Simulation summary

orthorhombic YBi(BO3)2 (Pmn21, no. 31) by DFT (r2SCAN) -> energy of formation -2.62 eV/atom
(010) orthorhombic AsTe5 surface (Cmmm, no. 65) by r2SCAN+rVV10 -> surface energy 0.37 J/m2
tetragonal Rb2PdGeO4 (P42/n, no. 86) by hybrid DFT (HSE06) -> calculated least direct gap 1.86 eV, calculated band gap with spin-orbit coupling 1.85 eV
tetragonal Cs2AuSi (I-42m, no. 121) by DFT (r2SCAN) -> bulk modulus 9 GPa
orthorhombic CaZnO2 (Pnma, no. 62) by r2SCANh -> net moment 0.00 μB/atom
tetragonal KIr2Si2 (I4/mmm, no. 139) by DFT (r2SCAN) -> net moment 0.00 μB/atom
InSnNb2S4 (R-3m), (0001) surface by r2SCAN+rVV10 -> surface energy 0.22 J/m2
cubic double perovskite Ba2YBiO6 by hybrid DFT (HSE06) -> volume 15.8 Å³/atom; vs expt.: volume 15.73 Å³/atom (diffraction)
monoclinic AgGe(NH3)I3 (Cc, no. 9), carriers: holes by HSE06 with spin-orbit coupling where it matters, averaged at 300 K, over all directions -> mean hole mass in HSE06 0.50 mₑ
cubic Mn8Co13Sb8 (F-43m, no. 216) by DFT (r2SCAN) -> largest atomic moment 3.59 μB, magnetisation 1.17 T, size of the spin polarisation at Fermi level 29 %, lead of parallel spins over the best other order 65 meV per magnetic atom
Ti(SO4)(OH)2 (P-1) by DFT (r2SCAN) -> density 2.42 g/cm³, cohesive energy 4.78 eV/atom; vs expt.: Ti(SO4)(OH)2 (orthorhombic): density 2.71 g/cm³ (298 K)
trigonal Zn7BeTeSe7 (P3m1, no. 156) by the study of doping limits (r2SCAN, against HSE06's band edges) -> p-type doping limit above the valence-band top -1.01 eV, n-type doping limit below the conduction-band bottom 0.37 eV
(210) tetragonal Mo2GeB2 surface (P4/mbm, no. 127) by DFT (r2SCAN) -> surface energy 1.48 J/m2
Sc8ON7 (Fm-3m) by DFT (r2SCAN) -> energy of formation -2.36 eV/atom
Li2PbTeO6 (R-3) by r2SCAN+rVV10 -> energy of formation -1.51 eV/atom
C3AsN3F8 (C2/c), (11-2) surface by r2SCAN+rVV10 -> surface energy 0.11 J/m2